silver tetrachlorogallate (AgGaCl₄) [#112] was studied in r²SCAN, where its density equals 2.95 g/cm³ and its cohesive energy equals 2.94 eV/atom.
Li₂BaTe₂ [#62] was studied in r2SCAN+rVV10, where its volume equals 28.9 Å³/atom.
vanadium(II) fluoride (VF₂) [#205] was studied in r2SCAN+U, where its volume equals 11.3 Å³/atom. Measurements on VF2 (P42/mnm) find a volume of 12.44 Å³/atom (diffraction).
Within r2SCAN+U, Cs₃Na₂Ni₂F₁₂ [#8] is found to have a density of 4.15 g/cm³ and an energy above competing phases of 67 meV/atom.
Within GGA-PBE, lead aluminate (PbAl₂O₄) [#40] is found to have a formation energy of -2.47 eV/atom.
Within GGA-PBE, InZrF5 [P4mm] is found to have a magnetic moment of 0.00 μB/atom.
Be₄OF₆ [#186] was studied in r2SCAN+rVV10, where its density equals 2.51 g/cm³, its energy above competing phases equals 61 meV/atom and its cohesive energy equals 5.53 eV/atom.
Within r²SCAN, CsLiGa₂Br₆ [#146] is found to have an electronic permittivity by r2SCAN of 3.11.
Mg₂RhH₆ [#225] was studied in r²SCAN, where its formation energy equals -0.27 eV/atom.
Within r²SCAN, Na₅Cu₄O₉ [#12] is found to have a volume of 11.5 Å³/atom.
Within r2SCAN+rVV10, AgFeCl5 [P-1] is found to have a volume of 24.9 Å³/atom.
Within r2SCAN+rVV10, BaPdSi2O6 [I4/mmm] is found to have a bulk modulus of 88 GPa.